W2AlN (P63/mmc)
functional: r²SCAN
remark: doubtful: it includes the strain energy of another functional's geometry
ΔE_f: -0.06 eV per atom

CaPtCdSn (Amm2), -3% biaxial strain in the (010) plane
functional: GGA-PBEsol
V/N: 21.2 Å³ per atom

Mg3Zn4O7 (R3m), R3m order with 29% unlike pairs
functional: GGA-PBEsol
remark: doubtful: it includes the strain energy of another functional's geometry
ΔE_f: -1.90 eV per atom

cubic lanthanum aluminate
functional: GW (G₀W₀@PBE)
calculated bandgap: 4.76 eV
experiment: LaAlO3 (amorphous): band gap = 5.6 eV

PdFe (C2/m), on the lattice of NiFe
functional: GGA-PBE
net magnetization: 1.49 μ_B/atom
experiment: unstrained Fe0.5Pd0.5 (alloy, Fm-3m): saturation moment per atom = 1.586 μB

Hf3Ti2NbN6 (Amm2), +2.25% shear strain between [001] and [010]
functional: GGA-PBE
calculated bandgap: 0.00 eV

Ti2Se3S3, two-dimensional (2D) nanosheet, on the lattice of Hf2Se3S3
functional: r²SCANh
remark: doubtful: the step to a band edge, which was taken from another method's bands, may not hold here
calculated direct gap E_g,dir: 1.182 eV

Li3SnC2 (Imm2), at 8 GPa
functional: GGA-PBE
maximum first-shell Li–neighbour separation r_max: 2.312 angstrom
volumetric strain: -20.61 %

HgIn (R-3m)
functional: LDA
V/N: 23.7 Å³ per atom
experiment: volume = 24.25 Å³/atom (diffraction)

PdNi2Sn (Fm-3m)
functional: GGA-PBEsol
lattice parameter a: 6.009 angstrom
mass density: 10.48 g/cm^3
⟨d_NN⟩: 2.602 angstrom

anhydrite (calcium sulfate), +1% biaxial strain in the (100) plane
functional: GGA-PBEsol
V/N: 12.8 Å³ per atom
experiment: unstrained CaSO4 (Cmcm): volume = 12.73 Å³/atom (diffraction)

Fe2SeS (Pmc21)
functional: LDA
remark: doubtful
DOS within ~0.2 eV of E_F: 0.537 states/eV per atom

MnCrF4 (Cmmm)
functional: RPBE
net magnetization: 0.17 μ_B/atom

Pt7NiGe4Si4 (Pm), +1% biaxial strain in the (001) plane
functional: GGA-PBE
maximum first-shell Ge–neighbour separation r_max: 3.011 angstrom
strain perpendicular to the (001) plane: -1.048 %

Ti2NbCN2 (Amm2), +1% biaxial strain in the (100) plane
functional: r²SCAN
V/N: 10.3 Å³ per atom

Ru4PbSi3 (R3)
functional: GGA-PBEsol
remark: without LO-TO splitting
ω_max(Γ): 405 cm-1

GeScGaS4 (R3m), on the lattice of GeScSbS4
functional: rVV10
DOS within ~0.2 eV of E_F: 0.223 states/eV per atom

FeCo3 (P4/mmm)
functional: PET-OMat-S (machine-learned potential)
V/N: 11.1 Å³ per atom

LaMn2Li3 (P6/mmm), -2.4% uniaxial strain along [1-100]
functional: PW91
DOS within ~0.4 eV of E_F: 0.738 states/eV per atom
maximum site-projected spin moment: 3.494 Bohr magnetons

CoZnO2 (Cm)
functional: GGA-PBE
V/N: 12.2 Å³ per atom

In (Im-3m)
functional: GGA-PBEsol
V/N: 25.5 Å³ per atom
experiment: In (I4/mmm): volume = 26.02 Å³/atom (diffraction)

Ce2SnO6 (P-3m1)
functional: MACE-MPA-0+D3(BJ) (machine-learned potential)
bulk modulus B_0: 184 GPa

ErCo6Ga6 (Immm)
functional: GGA-PBE
lattice parameter a: 5.041 angstrom
b: 8.160 angstrom
cell length c: 8.615 angstrom

GaAlNP (Pmm2), +1% biaxial strain in the (010) plane, other dimensions held
functional: GGA-PBE
remark: doubtful
DOS within ~0.2 eV of E_F: 0.034 states/eV per atom

ScAl3O6 (R3)
functional: GGA-PBEsol
ΔE_f: -3.17 eV per atom

TaTiCN (P4/mmm)
functional: LDA
DOS within ~0.2 eV of E_F: 0.335 states/eV per atom
mean Fermi speed: 8.099 10⁵ m/s

ScTiTaO6 (P42nm)
functional: PBEsol+U
electron effective mass: 1.85 mₑ

CdI2-type germanium diselenide, on the lattice of SnSe2
functional: vdW-DF-C09
mean Fermi speed: 3.988 10⁵ m/s

Cu3Au-type Pt3Mn, spins alternating (110) planes
functional: GGA-PBEsol
DOS within ~0.4 eV of E_F: 0.872 states/eV per atom
maximum site-projected spin moment: 3.773 Bohr magnetons
experiment: Pt3Mn (Pm-3m): ordered moment = 3.6 μB (for Mn, 77 K, neutron diffraction with magnetization)

Mn2ZrTiO6 (R3)
functional: SevenNet-l3i5 (machine-learned potential)
remark: without LO-TO splitting
ω_max(Γ): 631 cm-1

Li2InAl (Fm-3m), on the lattice of Li2AgAl
functional: PET-MAD-S 1.6 (machine-learned potential)
min. optical phonon freq. at Γ (imag. as negative): 171.2 cm-1

MgCdZn2O4 (P3m1)
functional: GGA-PBEsol
lattice parameter a: 3.314 angstrom
cell length c: 10.83 angstrom
mass density: 5.341 g/cm^3
⟨d_NN⟩: 1.991 angstrom
min. Mg–1NN distance: 1.958 angstrom
maximum first-shell Mg–neighbour separation r_max: 1.995 angstrom